Computed values

At the HSE06 level, ordered Mg0.75Cd0.25Te [P-43m] shows a calculated E_g^dir of 2.702 eV. In experiments on Mg0.75Cd0.25Te (alloy, F-43m), the band gap is 2.8 eV (film). At the HSE06+D3(BJ) level, ordered In0.25Al0.75Se [P63mc] (at p = 3 GPa) shows a calculated E_g^dir of 2.635 eV. According to LDA, Sr2Se3 [I41md] (keeping the Ba2Se3 lattice) has a calculated E_g^dir of 0.392 eV. At the HSE06 level, AgAuS2 [C2/m] shows a calculated E_g^dir of 1.609 eV. At the HSE06 level, Li3ClI2 [Imm2] (+1.5% biaxial strain parallel to (001), zero out-of-plane strain) shows a calculated E_g^dir of 5.220 eV. According to HSE06, Mg2ZnS3 [P-3m1] has a calculated E_g^dir of 3.299 eV. At the DD-r2SCANH level, AlIn3GeO8 [Cm] shows a calculated E_g^dir of 4.301 eV. At the HSE06 level, Zn5Al2S8 [I-4m2] shows a calculated E_g^dir of 3.581 eV. According to B3PW91, SrPdO3 [C2/m] (biaxially strained by +1% in the (010) plane) has a calculated E_g^dir of 3.598 eV. At the ωB97X level, ZrPd2O6 [P-31m] (uniaxially strained by +1% along [1-100], zero transverse strain) shows a calculated E_g^dir of 7.708 eV. According to r2SCAN+D3(BJ)-ATM+SOC, BeCdZn2S4 [R3m] has a calculated E_g^dir of 2.260 eV. At the DD-PBE0+SOC level, NaYO2 (sodium yttrium oxide) [P63/mmc] shows a calculated E_g^dir of 6.851 eV. At the rVV10 level, TeBr3 [Cm] shows a calculated E_g^dir of 1.817 eV. At the HSE06 level, MgZr2O5 [Cmcm] shows a calculated E_g^dir of 6.185 eV. According to HISS+SOC, Ba2HfS4 [I4/mmm] (biaxially strained by -2.25% in the (001) plane) has a calculated E_g^dir of 2.056 eV. At the HISS+SOC level, LiSrAs [P4/nmm] shows a calculated E_g^dir of 1.653 eV, a shear modulus (VRH average) of 32.02 GPa, a modulus of elasticity (Hill average) of 77.16 GPa, an elastic modulus C11 of 95.17 GPa, an elastic modulus C12 of 16.91 GPa and an elastic modulus C13 of 28.82 GPa. According to r2SCAN0, HfSiO4 (hafnium(IV) silicate) [I41/amd] (biaxially strained by -2% in the (110) plane) has a calculated E_g^dir of 8.843 eV, a total energy per atom referenced to zero strain of 10.17 meV/atom and a mean in-plane normal stress in the tension-positive convention of -7.747 GPa. According to HSE12, LiInP [P-3m1] has a calculated E_g^dir of 1.523 eV. According to r2SCAN+D3(BJ), AgCuHgSnS4 [I-4] (remark: doubtful: the gap is so narrow that the bands may be crossed or inverted) has a calculated E_g^dir of 0.054 eV. At the HSE06 level, BaMgS2 [Cmcm] shows a calculated E_g^dir of 3.447 eV. According to HISS, PbCdS2 [R-3m] has a calculated E_g^dir of 2.061 eV. According to DD-r2SCANH, CaO2 (calcium dioxide) [Cmcm] has a calculated E_g^dir of 6.921 eV. At the HSE06 level, ZrSnPtS6 [P3m1] shows a calculated E_g^dir of 2.068 eV. At the GGA-PBEsol level, Mg3NSb [Pm-3m] (+1.6% biaxial strain in the (001) plane) shows a calculated E_g^dir of 0.777 eV. In experiments on Mg3NSb (Pm-3m), the smallest direct gap is 1.3 eV (film, 295 K, optical absorption onset).